Q: What does HSE06@PBE give for the (111) surface of K2Te in Fm-3m (9.5 Å film)?
A: The theoretical E_g is 2.7 eV.

Q: What does PBE+D3(BJ) give for the (0001) surface of trigonal Te in P3121 (11.9 Å film)?
A: The theoretical E_g is 0.0 eV.
Experimentally, bulk Te (P3121) has a band gap of 0.33 eV (298 K).

Q: What does HSE06@PBE give for the (100) face of Al₃As₂Bi in I4̄m2 (slab thickness = 10.4 Å)?
A: The theoretical E_g is 0.7 eV.

Q: What does GGA-PBE give for the (0001) surface of InGaO3 in R-3 (14.3 Å film)?
A: The theoretical E_g is 1.6 eV.
When bulk InGaO3 (β-Ga2O3 type, C2/m) is measured, the band gap is 3.3 eV (approximate).

Task: estimate the HSE06@PBE result for the (112̄0) face of CdZnSe₂ in R3m (slab thickness = 6.2 Å).
Answer: theoretical E_g 2.5 eV
As measured, bulk CdZnSe2 (alloy, F-43m) has a band gap of 2.1 eV (experimental value quoted from Adachi's 2009 compilation).

Task: estimate the HSE06@PBE result for W₂MoS₄Se₂ in Cm.
Answer: theoretical E_g 1.3 eV

Q: What does GGA-PBEsol give for the (010) surface of HfZrS4 in P21/c (12.5 Å film)?
A: The theoretical E_g is 0.9 eV.

Q: What does DFT-LDA give for In2GaP3 in Imm2?
A: The theoretical E_g is 0.8 eV.

Q: What does HSE give for the (101̄1) face of CaAl2Si2-type BaCd₂As₂ (slab thickness = 10.6 Å)?
A: The theoretical E_g is 1.3 eV.
In the lab, bulk BaCd2As2 (P-3m1) shows a band gap of 0.73 eV (powder, photoluminescence).

Q: What does PBEsol+D3 give for a two-dimensional (2D) nanosheet of Al₂Ga₂Te₂SeS?
A: The theoretical E_g is 1.5 eV.

Q: What does HSE03 give for the (100) face of HfTiO₄ in I4̄m2 (slab thickness = 7.8 Å)?
A: The theoretical E_g is 4.3 eV.
Experimentally, HfTiO4 (orthorhombic, Pbcn) has an optical gap of 3.42 eV (film, annealed, indirect allowed transition, XPS Hf:Ti 0.38:0.62, optical absorption).

Task: estimate the HSE06@PBE result for the (112̄0) face of Zn₂STe in R3m (slab thickness = 8.1 Å).
Answer: theoretical E_g 2.8 eV
When bulk ZnS0.5Te0.5 (alloy) is measured, the band gap is 2.36 eV.

Task: estimate the GGA-PBEsol result for the (0001) surface of hcp Mg in P63/mmc (12.8 Å film).
Answer: theoretical E_g 0.0 eV
In experiments on bulk Mg (P63/mmc), the band gap is 0 eV (a metal, no gap).

Task: estimate the HSEsol result for a (11-20) film of Na2HCl (about 7 Å thick ({110} on the underlying cubic axes), with Br for the outermost Cl).
Answer: theoretical E_g 4.3 eV

Task: estimate the HSEsol result for the (100) surface of YSc2In2N5 in C2/m (18.7 Å film).
Answer: theoretical E_g 0.2 eV

Task: estimate the PBE+D3 result for Cd₅S₃Se₂ in Cm.
Answer: theoretical E_g 0.7 eV